DFT results

According to PBEsol, HFeSe2 in Pnnm (+0.8% biaxial strain in the (001) plane) has a calculated bandgap energy of 0.00 eV.
At the PBE level, a sheet of AuSb (on the lattice of InSb) shows a calculated bandgap energy of 0.00 eV.
According to GW (G0W0@PBEsol), Li2PdO2 in Immm, no. 71 (uniaxially strained by -2.25% along [010], zero transverse strain) has a calculated bandgap energy of 2.94 eV.
According to TPSS, hP12-WB2 in P63/mmc has a calculated bandgap energy of 0.00 eV. Measurements on it find a band gap of 0 eV (metallic, no gap).
At the HSE06@PBE level, schuetteite (Hg3SO6) in P3121, no. 152 (ε_biax = +2.4% in the (0001) plane) shows a calculated bandgap energy of 1.81 eV.
At the r²SCAN+rVV10 level, Ni2GaBi in Pmc21, no. 26 (uniaxial strain ε = +2.4% along [001]) shows a calculated bandgap energy of 0.00 eV.
According to GW (G0W0@PBE), 3R-CuAlO2 has a calculated bandgap energy of 3.16 eV.
According to optB88-vdW, Ni3Cu3Sn2 in Pm, no. 6 ((001) biaxial strain, ε_∥ = +3%, ε_⊥ = 0) has a calculated bandgap energy of 0.00 eV.